- NaBeAs (P-6m2): DFT-HSE06 theoretical E_gap 1.07 eV
- HfTiZrPd (P4mm): DFT-HSE06 theoretical E_gap 0.00 eV
- CaNi3Al2 (P6/mmm), at 2 GPa: DFT-HSE06 theoretical E_gap 0.00 eV
- monoclinic Li2CS3 (P21/m, no. 11): HISS theoretical E_gap 2.75 eV
- 1T-niobium ditelluride, +0.75% uniaxial strain along [11-20]: HSE06+D3(BJ) theoretical E_gap 0.00 eV; vs observed: unstrained NbTe2 (C2/m): band gap 0 eV (a metal, no gap)
- trigonal BaSrAg2P2 (P-3m1, no. 164), -3.6% biaxial strain in the (0001) plane: M05-2X theoretical E_gap 2.20 eV
- CsBrF2 (Pnnm), +1% biaxial strain in the (010) plane: DD-r2SCANH theoretical E_gap 7.98 eV
- monoclinic Li2ZrSe3 (C2/m, no. 12): DFT-HSE06 theoretical E_gap 1.76 eV
- tetragonal ScAl4As5 (I-4, no. 82), on the lattice of GaAl4As5: DD-RSH-CAM theoretical E_gap 2.45 eV
- delta-Pd2Al3 (P-3m1, no. 164), +1% biaxial strain in the (11-20) plane: DFT-HSE06 theoretical E_gap 0.00 eV
- AlAs (Pa-3), on the lattice of GaAs: PBEsol+D3(BJ) theoretical E_gap 0.41 eV; vs observed: unstrained AlAs (zincblende, F-43m): band gap 2.15 eV (300 K, indirect, excitonic gap, photoluminescence)
- tetragonal Cu2OSe (I-42d, no. 122): DFT-HSE06 theoretical E_gap 0.00 eV